Compound; Space group; System; Theory; Result; observed
NaAuO2; C2/m; temperature: 300; r2SCAN; "lattice thermal conductivity in its best direction at 300 K by the Boltzmann equation in r2SCAN 44.07 W/(m K); mean lattice thermal conductivity with one isotope of each element at 300 K by the Boltzmann equation in r2SCAN 17.90 W/(m K); share of the heat-carrying phonons' scattering that is by four-phonon collisions at 300 K by the Boltzmann equation in r2SCAN 11.8 %; free path beyond which half of the heat is carried at 300 K by the Boltzmann equation in r2SCAN 42.4 nm; lattice thermal conductivity along a at 300 K by the Boltzmann equation in r2SCAN 3.74 W/(m K); lattice thermal conductivity along b at 300 K by the Boltzmann equation in r2SCAN 44.07 W/(m K)"; -
ZnRh2O4 spinel; -; -; r2SCAN; volume 11.1 Å³/atom; volume 11.12 Å³/atom (diffraction)
CoIrSb6; Pccm; -; HSE06; calculated band gap 0.55 eV; -
ZnSc8Hf6N15(001); C2/m; -; r2SCAN; work function 2.56 eV; -
Li5Mg5Ga2; C2/m; -; r2SCAN; net moment 0.00 μB/atom; -
MgNiMnF6; P-421m; -; r2SCAN+U; "largest atomic moment 4.23 μB; magnetisation 0.00 T; lead of parallel spins over the best other order -8 meV per magnetic atom"; -
Na2CuAsS4; I-4; -; HSE06; calculated band gap 2.39 eV; -
Li2Ca6Sc4O11; P-3m1; -; r2SCAN; "density 3.39 g/cm³; energy above competing phases 82 meV/atom; cohesive energy 5.75 eV/atom; states at Fermi level 0.20 per eV per atom"; -
Zr5Al3C; P63/mcm; -; r2SCAN; "shear modulus 69 GPa; Young's modulus 171 GPa"; -
Fe7Ga; Im-3m; -; r2SCAN; "mean linear thermal expansion at 300 K in the full quasi-harmonic approximation by r2SCAN 12.5 10⁻⁶/K; share of the positive part of the expansion at 300 K that modes with a negative Grüneisen parameter cancel, by r2SCAN 0.00 %; estimated high-temperature thermal pressure coefficient by r2SCAN 6.38 MPa/K"; -
CdIn5O8; F-43m; (111) surface; r2SCAN+rVV10; surface energy 0.98 J/m2; -
KNaGa2BiSb7; Pmn21; temperature: 300, mass of: Bi, mass: 121.8; Boltzmann equation in PET-MAD, on a structure that the potential relaxed and DFT didn't, with Bi's mass set to 121.8; "share of the lattice thermal conductivity that is tunnelling between modes at 300 K by the Boltzmann equation in a learned potential, with one element's mass changed 18.69 %; share of the heat-carrying phonons' scattering that is by four-phonon collisions at 300 K by the Boltzmann equation in a learned potential, with one element's mass changed 18.6 %; free path beyond which half of the heat is carried at 300 K by the Boltzmann equation in a learned potential, with one element's mass changed 7.2 nm; lattice thermal conductivity along a at 300 K by the Boltzmann equation in a learned potential, with one element's mass changed 1.12 W/(m K); lattice thermal conductivity along b at 300 K by the Boltzmann equation in a learned potential, with one element's mass changed 0.28 W/(m K); lattice thermal conductivity along c at 300 K by the Boltzmann equation in a learned potential, with one element's mass changed 0.30 W/(m K)"; -